| formula | space group | system | functional | remark | result | measured |
|---|---|---|---|---|---|---|
| Ti$_{2}$CrMo$_{3}$N$_{6}$ | P$\bar{3}$1m, trigonal | - | DFT-PBE | - | calculated band gap 0.00 eV | - |
| GeSi$_{5}$N$_{8}$ | I$\bar{4}$, tetragonal | neutral nitrogen interstitial, 28 atoms per supercell | HSE06@PBE | - | calculated widest gap near the Fermi level 1.645 eV; calculated gap between filled and empty levels 1.581 eV; net spin moment of the cell 1 μB; largest spin moment on one atom 0.185 μB | - |
| α-SnO | - | freestanding sheet, 4-layer | DFT (LDA) | - | electron affinity 4.25 eV | SnO (P4/nmm): electron affinity = 3.8 eV (printed film about 4 nm thick, UPS) |
| ZrSSe | P3m1 | sheet, 2 layers | HSE06@PBE | - | calculated band gap 1.58 eV | ZrSSe (P-3m1): band gap = 1.46 eV (single crystal, n-type, approximate) |
| CoNi$_{2}$(0001) surface | P$\bar{3}$m1, trigonal | slab thickness = 12.0 Å | DFT-r2SCAN | doubtful: it includes the strain energy of another functional's geometry | surface energy 1.96 J/m2 | - |
| stannite Cu$_{2}$CdGeSe$_{4}$ | I$\bar{4}$2m, tetragonal | - | DFT-PBEsol | - | lattice constant a 5.745 Å; lattice constant c 11.01 Å | a = 5.748, c = 11.053 Å (tetragonal stannite, diffraction) |
| In$_{2}$Ga$_{2}$MgCdO$_{8}$ | Cm, monoclinic | - | DFT (LDA) | - | energy of mixing from InGaCdO4 and InGaMgO4 in the R3m structure 5.762 meV/atom | - |
| Ba$_{3}$SnO$_{5}$ | I4/mcm, tetragonal | - | rigid-ion Morse (force field) | - | bulk modulus 52 GPa | - |
| ZrV$_{2}$W$_{3}$Si$_{3}$ | Amm2, orthorhombic | - | PET-OMat-S (machine-learned potential) | - | volume 15.2 Å³/atom | - |
| InGa$_{3}$Te$_{2}$Se$_{2}$ | P3m1, trigonal | neutral antisite gallium on the indium sublattice, 32 atoms per supercell | PBE+D3(BJ) | - | mean outward shift of the defect site's first shell of neighbours -0.137 Å; largest shift of a host atom 0.205 Å | - |
| LiNbO$_{2}$ | Cmcm, orthorhombic | at a (11$\bar{2}$0) biaxial strain of -1% | DFT-HSE06 | - | calculated widest gap near the Fermi level 2.461 eV; calculated gap between filled and empty levels 2.306 eV | - |
| geversite (PtSb$_{2}$) | - | indium-on-antimony substitution, 1 in every 16 substituted | DFT-PBE | - | density of states within about 0.4 eV of the Fermi level 0.316 states/eV per atom | - |
| 2H Cu$_{3}$Al martensite | - | - | PBEsol+D3(BJ) | - | density of states within about 0.2 eV of the Fermi level 0.311 states/eV per atom | - |
| CuGaSeTe(010) surface | Cc, monoclinic | slab thickness = 12.5 Å | RPBE | - | electron affinity 3.74 eV | - |
| AlVC$_{2}$ | P3m1, trigonal | - | MACE-MPA-0 (machine-learned potential) | without LO-TO splitting | highest zone-center phonon 771 cm-1 | - |
| InBP$_{2}$ | R3m, rhombohedral | lead-on-indium substitution, 1 in every 7 substituted | DFT-PBEsol | - | density of states within about 0.4 eV of the Fermi level 0.180 states/eV per atom | - |
| Be | P63/mmc | (11-20) surface, 10.2 Å film | DFT-r2SCAN | - | density of states within about 0.2 eV of the Fermi level 0.076 states/eV per atom | - |
| WMoSi$_{4}$ | C2/m, monoclinic | - | DFT-PBEsol | - | density of states within about 0.2 eV of the Fermi level 0.087 states/eV per atom | - |
| Si$_{2}$GeO$_{6}$ | C2, monoclinic | neutral vacant oxygen site (site 2 of 3), relative to the pure elements, supercell of 36 atoms | DFT (LDA) | doubtful: it includes the strain energy of another functional's geometry | formation energy 5.95 eV | - |
| PtAsF | P3m1, trigonal | freestanding sheet, 2-layer | r2SCAN+rVV10 | doubtful | electron affinity 4.33 eV | - |
| hexagonal Li$_{3}$Sb | P6$_{3}$/mmc, hexagonal | lead-on-lithium substitution (9-fold site), 1 in every 18 substituted | DFT-PBEsol | - | mean distance from the doped site to its 9 nearest neighbours 3.112 Å; change in volume per atom 2.020 % | - |
| Cd$_{8}$TeS$_{3}$Se$_{4}$ | R3m, rhombohedral | - | DFT-PBEsol | - | density 5.410 g/cm³; mean distance to the nearest neighbour 2.582 Å; lattice constant a 8.547 Å; lattice constant c 20.94 Å; mean distance from S to its 4 nearest neighbours 2.556 Å; mean distance from Te to its 4 nearest neighbours 2.748 Å | - |
| Ca$_{2}$NH(11$\bar{2}$0) surface | P$\bar{3}$m1, trigonal | slab thickness = 10.4 Å | LAK | doubtful: it includes the strain energy of another functional's geometry | surface energy 1.09 J/m2 | - |
| ZrO$_{2}$(100) surface | C2/m, monoclinic | slab thickness = 12.6 Å | DFT-PBEsol | - | electron affinity 2.88 eV | ZrO2 (phase not stated): electron affinity = 2.4 eV |